Simulation summary

CaB<sub>2</sub>C<sub>6</sub> [Cmmm, #65]
functional: r2SCAN
computed E<sub>g</sub>: 0.00 eV

TlAgSe [Pnma]
functional: PBE
computed E<sub>g</sub>: 0.60 eV

Rb2C2O4 [Cmmm], start: r²SCAN
functional: GW (G0W0 from r²SCAN)
computed E<sub>g</sub>: 6.76 eV

manganese iron antimonide (Mn<sub>4</sub>FeSb<sub>4</sub>) [Imm2, #44]
functional: r2SCAN
computed E<sub>g</sub>: 0.00 eV

defect chalcopyrite CdAl<sub>2</sub>Se<sub>4</sub> [I-4, #82]
functional: DD-r²SCANH with spin-orbit coupling
computed E<sub>g</sub>: 3.64 eV
observed: band gap 2.95 eV (single crystal, 295 K, transmittance and reflectance)

SrNb2O6 [P63/mcm]
functional: r2SCAN
computed E<sub>g</sub>: 4.16 eV
observed: SrNb2O6 (P21/c): band gap 4.18 eV (powder, UV-vis diffuse reflectance absorption edge)

La<sub>2</sub>Ni<sub>6</sub>Be<sub>11</sub> intermetallic [R-3m, #166]
functional: r2SCAN
computed E<sub>g</sub>: 0.00 eV

NaLuO2 [P4/mmm]
functional: r2SCAN
computed E<sub>g</sub>: 1.22 eV